We ran DFT-HSE06 on a substitutional Ge impurity at the Te site (GeTe) in stannite-type Cu2CdSiTe4 (5% Ge-doped) (remark: doubtful) and found that its calculated widest gap near the Fermi level is 0.753 eV and its calculated gap between filled and empty levels is 0.753 eV. We ran WC on neutral gold on the tellurium site in LiLa2AuO2Te2 (P-4m2, tetragonal) (32-site supercell) (remark: doubtful: the run may have ended in a false, metastable or unconverged electronic or spin state) and found that its calculated widest gap near the Fermi level is 0.304 eV. We ran AM05 on a substitutional S impurity at the P site (SP) (site 6 of 8) in InGaP2 (indium gallium phosphide) (R3m) (4.17% S-doped) and found that its calculated widest gap near the Fermi level is 0.483 eV and its calculated gap between filled and empty levels is 0.000 eV. Measurements on undoped InGaP2 (alloy, F-43m) find a band gap of 1.9 eV (295 K). When a neutral Ga antisite on the In site (GaIn) (next to 1 Ga, 2 Se and 1 Te) in a sheet of Ga4 In2 Se1 Te5 (periodic cell with 36 atoms) is calculated with DFT-HSE06, the calculated widest gap near the Fermi level is 2.140 eV and the calculated gap between filled and empty levels is 2.140 eV. We ran DFT-HSE06 on K substituting for Ba (next to 4 Cl and 2 Si) in Ba4SiCl4 (C2/m) (1 in 12) and found that its calculated widest gap near the Fermi level is 0.515 eV and its calculated gap between filled and empty levels is 0.000 eV. We ran DFT (LDA) on Mo3 S6 Se4 W2 (Cm) and found that its calculated widest gap near the Fermi level is 0.875 eV and its calculated gap between filled and empty levels is 0.875 eV. We ran DFT-HSE06 on a neutral O vacancy defect (VO) (4-fold site) in Bi1 Ca2 O6 Sb1 (R3) (periodic cell with 40 atoms) and found that its calculated widest gap near the Fermi level is 1.279 eV and its calculated gap between filled and empty levels is 1.279 eV. We ran DD-r2SCANH on a neutral Te interstitial (Te_i) in Se1 Te3 W2 (P-3m1) (periodic cell with 48 atoms) (remark: doubtful: the cells may differ in a second way, such as a distortion that only some of them made, so their differences needn't come from the stated change) and found that its calculated widest gap near the Fermi level is 0.354 eV and its calculated gap between filled and empty levels is 0.354 eV. We ran DFT-HSE06 on a neutral Mn vacancy defect (VMn) in Rb3MnH5 (rubidium manganese hydride) (I4/mcm) (periodic cell with 36 atoms) (remark: not the ground state; doubtful: the cell, or its vacuum, may be too small for this result) and found that its calculated widest gap near the Fermi level is 3.217 eV and its calculated gap between filled and empty levels is 3.217 eV. When a substitutional Ge impurity at the Ga site (GeGa) in Ba3 Ga3 O14 Si2 Ta1 (P321) (on 1 of 6 sublattice sites) is calculated with DFT-HSE06, the calculated widest gap near the Fermi level is 3.255 eV, the calculated gap between filled and empty levels is 1.446 eV, the net spin moment of the cell is 1 μB and the largest spin moment on one atom is 0.183 μB. We ran r2SCAN-L on Sb substituting for Te (next to 4 Hg) in MgCd2Hg2Te5 (F222) (1 in 15) and found that its calculated widest gap near the Fermi level is 0.478 eV and its calculated gap between filled and empty levels is 0.000 eV. When Zn substituting for In in InSn2Br5 (Fmmm) (1 in 4) is calculated with DFT-HSE06 (remark: doubtful: the cell's symmetry or starting geometry may have kept it from a lower structure), the calculated widest gap near the Fermi level is 1.271 eV and the calculated gap between filled and empty levels is 1.271 eV. We ran AM05 on a neutral As antisite on the P site (AsP) (site 3 of 3) in Al7 As4 P3 (P1) (periodic cell with 28 atoms) and found that its calculated widest gap near the Fermi level is 1.323 eV and its calculated gap between filled and empty levels is 1.323 eV. We ran rev-vdW-DF2 on a substitutional Ag impurity at the Sn site (AgSn) in chalcopyrite-type ZnSnP2 (on 1 of 8 sublattice sites) and found that its calculated widest gap near the Fermi level is 0.505 eV and its calculated gap between filled and empty levels is 0.000 eV. Measurements on ZnSnP2 (chalcopyrite, I-42d) find a band gap of 1.45 eV (300 K, direct, undoped). When a substitutional Ta impurity at the W site (TaW) (site 2 of 3) in Se2 Te4 W3 (P3m1) (on 1 of 12 sublattice sites) is calculated with DD-r2SCANH (remark: doubtful), the calculated widest gap near the Fermi level is 0.640 eV, the net spin moment of the cell is 0.485 μB and the largest spin moment on one atom is 0.063 μB. When As3 Ga1 In5 P3 (Cm) is calculated with DFT-r2SCAN, the calculated widest gap near the Fermi level is 0.581 eV and the calculated gap between filled and empty levels is 0.581 eV.